Computed values

## MgCd3S2Se2 (Cm, monoclinic)
PET-MAD-S 1.6 (machine-learned potential) results
remark: without LO-TO splitting
top zone-centre optical mode: 338 1/cm

## ordered ZnS0.5Se0.5 (Cm, monoclinic)
r2SCAN meta-GGA results
computed band-gap energy: 2.18 eV

## intermetallic PtCu2 (Immm, orthorhombic)
r2SCAN meta-GGA results
remark: doubtful: it includes the strain energy of another functional's geometry
ΔEf: -0.14 eV atom⁻¹

## iron molybdenum arsenide FeMoAs2 (Pmn21, orthorhombic)
DFT (PBE) results
net spin moment: 0.51 μB/atom

## calcium copper oxide CaCuO2 (P4/mmm, tetragonal), Na atom occupying a Ca lattice site, 1 out of 8
SevenNet-0 (machine-learned potential) results
substitution energy E_sub: 3.46 eV

## intermetallic Mo6IrPt (Pm-3, cubic), Cu atom occupying a Pt lattice site, 1 out of 4
PET-OMAD-S (machine-learned potential) results
substitution energy E_sub: 0.91 eV

## Sr2TiSnO6 (I4/m), (100) surface, 11.1 Å film
rigid-ion Morse (force field) results
remark: doubtful
surface formation energy: 1.68 J m⁻²

## Ge, (001)-oriented surface, H-terminated 8.6 Å slab
DFT (PBEsol) results
ionization potential (IP): 4.82 eV

## hafnium zirconium nitride Hf5ZrN6 (P-3m1, trigonal), neutral Zr antisite on the Hf site (site 2 of 3), 36 atoms per supercell
DFT (PBE) results
DOS within ~0.4 eV of EF: 0.309 states/eV per atom

## Ni3O4 spinel
PBE+U results
DOS within ~0.4 eV of EF: 0.548 states/eV per atom

## rhombohedral Sb2Se3 (R-3m, rhombohedral), freestanding sheet, number of layers: 2
r²SCAN+rVV10 results
electron affinity (EA): 4.86 eV
experiment: Sb2Se3 (Pnma): electron affinity = 4.15 eV

## Zn6S4SeTe (P3m1, trigonal)
DFT (PBEsol) results
a-axis length: 3.901 Å
lattice constant c: 19.23 Å

## strontium titanium tin oxide Sr3Ti2SnO9 (P4/mmm, tetragonal), P atom occupying an O lattice site (site 1 of 4), 1 out of 18
r2SCAN meta-GGA results
net magnetic moment of the simulation cell (spin only): 0.958 μ_B
maximum local spin moment: 0.330 μ_B

## ThPb (R-3m)
DFT-LDA results
DOS within ~0.2 eV of EF: 0.862 states/eV per atom
average Fermi velocity: 4.771 10⁵ m/s

## chromium molybdenum nitride CrMoN2 (P3m1, trigonal)
SevenNet-0 (machine-learned potential) results
G_Hill: 65.86 GPa
VRH Young's modulus: 184.6 GPa
c11: 389.7 GPa
c12: 237.3 GPa
c13: 235.0 GPa
c33: 686.0 GPa

## ZnSnN2 (R3m)
PET-OMat-S (machine-learned potential) results
ΔEf: 0.08 eV atom⁻¹

## α-MgH2
r2SCAN meta-GGA results
c44: 41.22 GPa
Poisson's ratio (Hill): 0.212
longitudinal wave speed cL in a polycrystal: 8.491 km/s
polycrystalline shear wave velocity: 5.132 km/s
Debye temperature ΘD from the average sound velocity: 784.7 K

## intermetallic CoNi (P4/mmm, tetragonal)
DFT-LDA results
DOS within ~0.2 eV of EF: 1.235 states/eV per atom
spin polarization near the Fermi level: -69.41 %
maximum local spin moment: 1.589 μ_B
experiment: CoNi (alloy, Fm-3m): ordered moment = 1.8 μB (for Co, neutron diffuse scattering)

## indium aluminum nitride InAl2N3 (Cm, monoclinic)
LAK results
computed band-gap energy: 2.75 eV

## cadmium hafnium oxide CdHfO3 (R3c, rhombohedral), (11-20)-oriented surface, 8.3 Å thick film
DFT (PBE) results
computed band-gap energy: 2.27 eV

## PtNiGeSi (Pmn21)
PET-OMat-S (machine-learned potential) results
remark: without LO-TO splitting
top zone-centre optical mode: 429 1/cm

## HfSnS2Se2 (Pm, monoclinic), freestanding sheet, 1-layer
HSEsol results
remark: doubtful: the run may have ended in a false, metastable or unconverged electronic or spin state
computed band-gap energy: 0.00 eV

## barium indium silicide BaIn4Si3 (P4/mmm, tetragonal), Ge atom occupying a Si lattice site (8-fold site), with 8.33% germanium
DFT (PBE) results
DOS within ~0.4 eV of EF: 0.489 states/eV per atom

## intermetallic WPt (P4/mmm, tetragonal)
DFT (PBE) results
ΔEf: -0.16 eV atom⁻¹

## ordered Ga0.5Al0.5As (R3m, rhombohedral)
r2SCAN meta-GGA results
a-axis length: 4.012 Å
lattice constant c: 39.28 Å

## ordered Ga0.5In0.5P (C2/m, monoclinic), Se atom occupying a P lattice site, 1 out of 18
SevenNet-l3i5 (machine-learned potential) results
substitution energy E_sub: -1.69 eV

## GeSc2SeS3 (Imm2, orthorhombic)
PET-OMAD-S (machine-learned potential) results
incompressibility: 64 GPa

## ordered W0.5Mo0.5S2 (P-6m2, hexagonal), Ta atom occupying a W lattice site, 1 out of 4
DFT (PBEsol) results
computed HOMO-LUMO energy gap ΔEHL: 0.000 eV

## Zn2SiO4 (I-42d, tetragonal), In atom occupying a Si lattice site, 1 out of 4
r2SCAN meta-GGA results
computed largest Eg near the Fermi energy: 2.705 eV
computed HOMO-LUMO energy gap ΔEHL: 0.000 eV
experiment: undoped Zn2SiO4 (willemite, R-3): band gap = 5.4 eV

## Li2TaNbO6 (R3)
HSEsol results
computed band-gap energy: 5.01 eV

## alpha-SnO (P4/nmm), sheet, 1 layer
SevenNet-l3i5 (machine-learned potential) results
remark: doubtful: it includes the strain energy of another functional's geometry
ΔEf: -1.26 eV atom⁻¹

## ordered Hf0.5Ti0.5N (P4/mmm, tetragonal), neutral vacant Ti site, (001) biaxial strain ε = +2%, 32-atom cell, relative to the pure elements
SevenNet-l3i5 (machine-learned potential) results
energy of formation: 2.40 eV